- monoclinic Sb4SSeTe4 (Cm, #8), freestanding sheet, 1 ML: LAK (remark: doubtful) ionization potential 4.83 eV
- Sb3AsS6 (Pmc21), sheet, 1 layer: rVV10 (remark: doubtful) ionization potential 5.76 eV
- cubic FrAt (francium astatide) (Pm-3m, #221), (110) face, 13.2 Å thick layer: DFT (PBEsol) ionization potential 4.74 eV
- RaTe (radium telluride), (110) slab, thickness ~13 Å, Sr replacing the outermost Ra atoms: HSE06 hybrid DFT ionization potential 4.65 eV
- tetragonal Mg2SeTe (I-42d, #122), (110) face, 8.8 Å thick layer: MS-B86bl ionization potential 5.95 eV
- AuKBr3, (100) slab, ~11 Å thick, indexed on the ordered crystal's axes: MS0 ionization potential 5.30 eV
- monoclinic Ti2AlKO6 (C2/c, #15), (010) face, 11.4 Å thick layer: r2SCAN meta-GGA ionization potential 5.78 eV
- orthorhombic TaCa3N3 (Cmcm, #63), (001) face, 7.6 Å thick layer: HSE06 hybrid DFT ionization potential 3.30 eV
- monoclinic Al2Cs2P2S (C2/m, #12), (010) face, 9.9 Å thick layer: TM ionization potential 3.62 eV
- rhombohedral LaYO3 (lanthanum yttriate) (R-3, #148), (10-11) face, 9.8 Å thick layer: SG4 ionization potential 3.93 eV
- rhombohedral ZrS2 (zirconium disulphide) (R-3m, #166), freestanding sheet, 1 ML: MS2 ionization potential 6.73 eV; vs measured: ZrS2 (P-3m1): ionisation energy = 6.9 eV (single crystal, (001) face, photoemission threshold)
- tetragonal Sr5SSe4 (I4/mmm, #139), (100) face, 8.7 Å thick layer: HSE06 hybrid DFT ionization potential 4.67 eV
- tetragonal ZnLaPO (P4/nmm, #129), (100) face, 12.0 Å thick layer: r2SCAN meta-GGA ionization potential 3.95 eV
- monoclinic BiAgBaSe3 (P2_1/m, #11), (010) face, 6.4 Å thick layer: DFT (PBEsol) ionization potential 4.56 eV
- trigonal Zn2CdSe3 (P3m1, #156), (11-20) face, 4.1 Å thick layer: PBE0@PBE ionization potential 6.87 eV
- rhombohedral Cu2MgSe2 (R-3m, #166), (11-20) face, 3.9 Å thick layer: r2SCAN+D3(BJ)-ATM ionization potential 5.16 eV
- SrSO3 (P21/m), (010) surface, 10.5 Å film: r2SCAN+D4 ionization potential 6.02 eV
- SiS (silicon(II) sulfide), freestanding sheet: DFT-LDA ionization potential 4.93 eV
- orthorhombic Al2Ga3P5 (Imm2, #44), (010) face, 9.6 Å thick layer: DFT-LDA ionization potential 5.54 eV
- Hf5SSe8Te (Cm), sheet, 2 layers: r2SCAN+rVV10 ionization potential 5.75 eV
- monoclinic hafnium(IV) oxide (P2_1/c, #14), (110) face, 10.8 Å thick layer: r2SCAN meta-GGA ionization potential 6.14 eV
- rhombohedral Al3Ga2PAs4 (R3m, #160), (11-20) face, 6.0 Å thick layer: SCAN+rVV10 ionization potential 5.55 eV
- triclinic CdRbGeAs2 (P-1, #2), (001) face, 12.2 Å thick layer: DFT (PBEsol) ionization potential 4.13 eV
- hexagonal InScS2 (P6_3/mmc, #194), (11-20) face, 3.7 Å thick layer: DFT (PBEsol) ionization potential 5.39 eV
- orthorhombic Sr3AsBi (Pmmn, #59), (100) face, 7.2 Å thick layer: HSE06 hybrid DFT ionization potential 3.97 eV
- MgHg4SeTe4 (Imm2), (010) surface, 6.8 Å film: r2SCAN meta-GGA ionization potential 5.04 eV
- monoclinic AgBS2 (P2_1, #4), (001) face, 14.2 Å thick layer: HSE06 hybrid DFT ionization potential 6.08 eV
- orthorhombic Sr2OTe (Cmcm, #63), (110) face, 4.1 Å thick layer: HSE06 hybrid DFT ionization potential 4.41 eV
- orthorhombic Li2S (dilithium sulfide) (Pnma, #62), (010) face, 5.6 Å thick layer: r2SCAN meta-GGA ionization potential 5.37 eV
- alpha-HGaO2 (Pnma), (010) surface, 7.4 Å film: TASK ionization potential 6.82 eV
- monoclinic Tl2TeCl2Br4 (C2/m, #12), (001) face, 12.1 Å thick layer: HSE06 hybrid DFT ionization potential 6.79 eV
- GaIn3Se3S, Cd_Ga defect (next to 1 In, 1 S and 2 Se) in a sheet, 1 of 4 replaced: r2SCAN meta-GGA ionization potential 6.06 eV